formula, space group, case, functional, remark, result, experimental value
Ge5Si, #119, +0.8% (001) biaxial strain, SOGGA, -, volume per atom 22.2 Å^3/atom, -
CuAlCOCl4, #2, -0.5% axial strain in the [100] direction, rVV10, -, volume per atom 22.8 Å^3/atom, "unstrained CuAlCOCl4 (P-1): volume = 24.41 Å³/atom (298 K, diffraction)"
KTlTeSe4, #8, +2.4% (001) biaxial strain, r2SCAN, -, volume per atom 31.4 Å^3/atom, -
alpha-AlAsO4, -, -0.75% (0001) biaxial strain, r2SCAN, -, calculated min. direct gap 5.101 eV, -
Zr4B2TeSe, P-6m2, -, PBEsol, -, electronic density of states near the Fermi level (within about 0.2 eV) 0.514 states/eV per atom; shear modulus (VRH average) 90.50 GPa; isotropic Young's modulus in the Voigt–Reuss–Hill (VRH) scheme 221.8 GPa; C11 224.5 GPa; C12 78.81 GPa; C13 87.82 GPa, -
BaCdPt2Ga, I-4m2, -, HSE06, -, electronic density of states near the Fermi level (within about 0.2 eV) 0.414 states/eV per atom, -
Pb2OFBr, Cmme, -, r2SCAN, -, frequency of the highest optical mode at Γ in the computed cell 441.7 cm⁻¹, -
wurtzite BP, -, +2.25% (11-20) biaxial strain, PBEsol, -, calculated min. direct gap 2.398 eV, "BP (F-43m): smallest direct gap = 4.25 eV (film, photo- and electroreflectance)"
In3GaP3As, #38, -, PBEsol, -, volume per atom 24.7 Å^3/atom, -
Sr-Ca-La-Ir compound SrCa2LaIr, #123, -, r2SCAN, -, ρλ along the c-axis 20.87 10⁻¹⁶ Ω m², -
Hf2Nb2CN2, #44, -, PBEsol, -, incompressibility 253 GPa, -
NaHgPS4, I-4, -, r2SCAN+SOC, -, mh* (harmonic average over directions) 1.565 m0, -
AgCNS, #15, pressurized to 16 GPa, MN15, -, calculated Eg 4.28 eV, "AgCNS (C2/c): band gap = 3.4 eV (powder, nanostructure, diffuse reflectance)"
POF, Pna21, -, PET-OMat-S+D3(BJ) (machine-learned potential), without LO-TO splitting, highest-frequency Γ mode without LO–TO splitting 920 cm⁻¹, -
ordered Cs0.8K0.2F, #79, -, PET-MAD-S 1.6 (machine-learned potential), without LO-TO splitting, highest-frequency Γ mode without LO–TO splitting 200 cm⁻¹, -
CsK2Br3 (cesium potassium bromide), #71, pressurized to 6 GPa, r2SCAN, -, lattice parameter a 4.244 Å; b 6.401 Å; lattice constant c 14.09 Å; calculated density 3.911 g cm⁻³; mean nearest-neighbor separation 3.077 Å; shortest Br–neighbor distance in the first coordination shell 3.038 Å, -